Simulation summary

Compound; Symmetry; System; lab value; Theory; Computed widest gap near the Fermi level [eV]; Computed gap between filled and empty levels [eV]
trigonal silicon carbide; P3m1, No. 156; O_i (q = 0) defect, 40 atoms/cell; undoped SiC (4H polytype, P63mc): band gap = 3.26 eV; HSE06; 2.366; 2.366